First-principles data

formula	space group	system	method	remark	result	lab value
CaMgGe$_{2}$O$_{6}$	R-3	-	PBE	-	volume 12.6 Å³/atom	-
NbRu$_{2}$Al	P4/mmm	-	PBE	-	volume 14.9 Å³/atom	NbRu2Al (Fm-3m): volume = 14.43 Å³/atom (diffraction)
Hf$_{2}$TiC$_{2}$N	P-3m1	-	PET-OMAD-S (machine-learned potential)	-	bulk modulus 241 GPa	-
Hf$_{4}$CN$_{3}$	Pm-3m	-	LDA	-	computed band gap 0.00 eV	-
zinc-blende InP	F-43m	at 2 GPa	PET-OMAD-S (machine-learned potential)	-	longitudinal speed of sound in a polycrystal 4.872 km/s; transverse speed of sound in a polycrystal 2.516 km/s; elastic Debye temperature 288.1 K	InP (F-43m) at ambient pressure: longitudinal speed of sound = 5.13 km/s; InP (zincblende, F-43m) at ambient pressure: transverse speed of sound = 3.103 km/s (300 K, one of two shear modes), Debye temperature = 321 K (300 K)
Cs2AgInCl6 double perovskite	Fm-3m	-	PBEsol	doubtful	mean electronic relative permittivity 3.991; long-wavelength refractive index (mean over directions) 1.998	-
wurtzite ZnO	P6$_{3}$mc	(0001) biaxial strain, ε = +0.75%	PET-OMat-S+D3(BJ) (machine-learned potential)	-	volume 12.2 Å³/atom	unstrained ZnO (P63mc): volume = 11.80 Å³/atom (diffraction)
Ag$_{3}$Pd	Pm-3m	-	LDA	-	computed band gap 0.00 eV	-
PtS	P42/mmc	-	PBEsol	without LO-TO splitting	top optical phonon 476 cm-1	-
GaF3	R-3c	-	LDA	-	computed band gap 4.96 eV	band gap = 9.8 eV
ScAlRh2	P4/mmm	-	PBEsol	-	transverse speed of sound in a polycrystal 3.269 km/s; elastic Debye temperature 445.0 K	-
ordered Sn$_{0.25}$Si$_{0.75}$	P3m1	(0001) biaxial strain, ε = -2.4%	GFN1-xTB (tight binding)	-	volume 23.4 Å³/atom	-
Ru$_{2}$Ti$_{3}$	I4/mmm	-	MACE-MPA-0 (machine-learned potential)	-	lowest optical phonon at the zone centre (negative if imaginary) 120.2 cm⁻¹	-
Pb2CdTe3	P-3m1	-	PET-OMat-S (machine-learned potential)	-	shear modulus (Hill average) 12.20 GPa; Young's modulus (Hill average) 33.15 GPa; elastic constant C11 53.44 GPa; elastic constant C12 32.66 GPa; elastic constant C13 31.75 GPa; elastic constant C33 53.53 GPa	-
CdO	Fm-3m	-	PBEsol	-	bulk modulus 146 GPa	bulk modulus = 140 GPa
L12 Zr$_{3}$Al	-	at 2 GPa	r2SCAN	-	phonon-limited resistivity at 300 K 34.7 μΩ cm	Zr3Al (Pm-3m) at ambient pressure: resistivity = 93 μΩ cm (293 K)